DFT results

CN$_5$Ta$_5$V [P3m1, trigonal], neutral carbon vacancy, 48-site supercell / DFT (r2SCAN) / density of states within about 0.4 eV of the Fermi energy: 0.227 states/eV per atom
AgAuIn$_3$Ni [I4/mmm, tetragonal] / PET-OMat-S (machine-learned potential) / ΔH$_f$: -0.01 eV per atom
Hg$_2$Se$_2$Te$_5$Zn$_5$ [P1, triclinic], neutral selenium vacancy (next to 1 Hg and 3 Zn), 28-atom supercell, referenced to the pure elements / hybrid DFT (HSE06) (remark: doubtful: it includes the strain energy of another functional's geometry) / formation enthalpy: 2.16 eV
Sc4Ru2ZnGa [R-3m], Ag substituting for Zn, 1 in 4 / r2SCAN+D3(BJ)-ATM / density of states within about 0.4 eV of the Fermi energy: 0.511 states/eV per atom
AlBaMgPd [R3m, rhombohedral], germanium-on-aluminum substitution, 1/8 substitution / r2SCAN+SOC / density of states within about 0.4 eV of the Fermi energy: 0.656 states/eV per atom
Fe$_5$Sn [P$\bar{3}$m1, trigonal], (10$\bar{1}$0) slab, 3.5 Å thin film / hybrid DFT (HSE06) / net magnetic moment μ: 2.61 Bohr magnetons per atom
AlCdCuS$_3$ [Cm, monoclinic] / DFT (PBEsol) / unit-cell parameter a: 12.72 Å / cell parameter along the b axis: 3.819 Å / lattice parameter c: 5.478 Å
In$_3$Te$_8$Y$_3$Zr [R$\bar{3}$m, rhombohedral], hafnium-on-yttrium substitution, 1/6 substitution / DFT (r2SCAN) (remark: doubtful) / total spin moment per cell: 0.037 μB / max. atomic spin moment m$_s$: 0.023 μB
Mg$_2$Pb$_3$SSe$_3$Te [Imm2, orthorhombic] / hybrid DFT (HSE06) (remark: doubtful: it includes the strain energy of another functional's geometry) / mixing enthalpy with respect to Imm2 Mg$_2$Pb$_3$Se$_3$Te$_2$ and Imm2 Mg$_2$Pb$_3$Se$_3$S$_2$: 9.393 meV per atom
La$_8$SSb$_2$SeTe$_4$ [C2/m, monoclinic] / DFT (PBEsol) / polycrystalline transverse sound velocity: 2.188 km/s / Debye temperature (elastic): 230.8 K
Ni$_2$Si$_3$Ti [I4/mmm, tetragonal] / optPBE-vdW / density of states within about 0.4 eV of the Fermi energy: 0.459 states/eV per atom
cubic calcium metasilicate perovskite [Pm$\bar{3}$m, cubic], iridium-on-silicon substitution, 1/7 substitution / TM / theoretical maximum gap around the Fermi energy: 2.582 eV / theoretical E$_{LUMO}$ − E$_{HOMO}$: 0.000 eV
Ba$_2$O$_6$RuZr [I4/mmm, tetragonal], fluorine-on-oxygen substitution, 1/18 substitution / DFT (LDA) / density of states within about 0.4 eV of the Fermi energy: 0.358 states/eV per atom / spin polarization near the Fermi level: -44.99 % / total spin moment per cell: 4.941 μB / max. atomic spin moment m$_s$: 1.199 μB
AsMnRu$_2$ [Fm$\bar{3}$m, cubic], (110) slab, 6.3 Å thin film / hybrid DFT (HSE06) / E$_{vac}$ − E$_F$: 4.31 eV
Al$_2$NbNiRu$_2$ [Amm2, orthorhombic], (010) slab, 4.2 Å thin film / DFT (r2SCAN) / average nearest-neighbour interatomic distance: 2.520 Å / extent of the slab's atomic coordinates along the surface normal: 2.257 Å / minimum interatomic distance: 2.493 Å
MgMo$_2$Si$_2$ [P4/mbm, tetragonal] / HSEsol / density of states within about 0.2 eV of the Fermi energy: 0.062 states/eV per atom
Ba$_3$FeNbO$_9$Ta [P3m1, trigonal] / DFT (PBEsol) / density: 7.323 g cm⁻³ / average nearest-neighbour interatomic distance: 2.157 Å / unit-cell parameter a: 5.737 Å / lattice parameter c: 7.046 Å / average distance from Ta to its 6 nearest neighbors: 2.000 Å / average distance from Nb to its 6 nearest neighbors: 2.008 Å
Al$_2$As$_7$Ga$_2$In$_3$ [I$\bar{4}$m2, tetragonal], neutral aluminum vacancy, 28-atom supercell, referenced to the pure elements / DFT (PBEsol) / formation enthalpy: 3.63 eV
RuAl2 [I4/mmm], As substituting for Ru, 1 in 9 / TPSS (remark: doubtful: it includes the strain energy of another functional's geometry) / substitution energy: 3.82 eV
In2Al5Sb7 [I-4m2], Si substituting for Al (site 3 of 3), 1 in 10 / DFT (r2SCAN) / substitution energy: 1.81 eV
rhombohedral BiFeO3 [R3c], Zn substituting for Bi, 1 in 6 / DFT (PBEsol) (remark: doubtful: the cell isn't fully relaxed) / substitution energy: 0.75 eV
Rb2ReBr6 [Fm-3m] / DFT (r2SCAN) (remark: not the ground state) / volume: 33.0 Å³ per atom
PuIr2 [Fd-3m], Zr substituting for Pu, 1 in 8 / hybrid DFT (HSE06) (remark: doubtful: the cells may be in different spin or electronic states, so their differences needn't come from the stated change) / density of states within about 0.4 eV of the Fermi energy: 0.546 states/eV per atom / spin polarization near the Fermi level: 20.61 % / total spin moment per cell: 34.99 μB / max. atomic spin moment m$_s$: 4.854 μB
CdInSbSe [R3m, rhombohedral], (11$\bar{2}$0) slab, 13.4 Å thin film / LAK / ionization energy: 5.12 eV
VIr3 [Pm-3m], Na substituting for V, 1 in 8 / DFT (r2SCAN) / density of states within about 0.4 eV of the Fermi energy: 0.607 states/eV per atom
CuO$_7$Si$_2$Sr$_2$ [P$\bar{4}$2$_1$m, tetragonal], nitrogen-on-oxygen substitution (site 1 of 3), dopant: N, 7.14% / TPSSh / theoretical E$_{LUMO}$ − E$_{HOMO}$: 1.355 eV / total spin moment per cell: 3 μB / max. atomic spin moment m$_s$: 0.726 μB
Pd$_{12}$SbSc$_3$ [P4/mmm, tetragonal], neutral antisite palladium on the scandium sublattice (site 2 of 2), 32-atom supercell, referenced to the pure elements / r2SCAN+D3(BJ)-ATM / formation enthalpy: 3.47 eV
CaPPt$_3$ [I4mm, tetragonal], neutral calcium self-interstitial, 25-atom supercell, referenced to the pure elements / DFT (r2SCAN) (remark: doubtful: the cell, or its vacuum, may be too small for this result) / formation enthalpy: 2.45 eV
FH$_{11}$Sc$_4$ [Cm, monoclinic], neutral hydrogen vacancy (site 7 of 11), 32-site supercell / hybrid DFT (HSE06) (remark: doubtful: a label or description may not fit the structure that was computed) / theoretical maximum gap around the Fermi energy: 0.685 eV
KNaGdTaO5 [P4/nmm], Se substituting for O (6-fold site), 1 in 20 / r2SCAN0 / theoretical maximum gap around the Fermi energy: 5.781 eV / theoretical E$_{LUMO}$ − E$_{HOMO}$: 5.781 eV / total spin moment per cell: 28 μB / max. atomic spin moment m$_s$: 6.970 μB
Ag$_2$O$_4$SiZn [Pc, monoclinic] / DFT (r2SCAN) / unit-cell parameter a: 5.474 Å / cell parameter along the b axis: 5.447 Å / lattice parameter c: 8.783 Å; vs lab value: a = 5.42 Å (powder X-ray diffraction, on the paper's own axes)
CsLa$_2$O$_4$Rb [P$\bar{6}$m2, hexagonal], neutral cesium vacancy, 32-site supercell / DD-r2SCANH (remark: doubtful: the k-mesh, or the interpolation on it, may be too coarse) / theoretical maximum gap around the Fermi energy: 4.749 eV